Computed values

Q: What does r2SCAN+D3(BJ)-ATM+SOC give for the (100) facet of matlockite-type SrFCl (6.2 Å thin film)?
A: The ionization potential is 7.31 eV.

Task: estimate the EAM (force field) result for zirconium (space group Cmcm, orthorhombic).
Answer: volume 23.2 Å³ per atom
Experiment gives Zr (Im-3m) a volume of 23.72 Å³/atom (diffraction).

Task: estimate the TASK result for a neutral Si vacancy (site 1 of 9) in GeSi3 (space group Pm) (24-atom cell).
Answer: theoretical gap between filled and empty levels 0.000 eV

Task: estimate the DFT-PBEsol result for C substituting for N (next to 3 Hf and 3 Zr) in HfZr2N3 (space group P-3m1) (1 in 12).
Answer: lattice constant a 3.216 Å, lattice constant c 7.867 Å, mean distance from the doped site to its 6 nearest neighbours 2.264 Å and change in volume per atom 0.665 %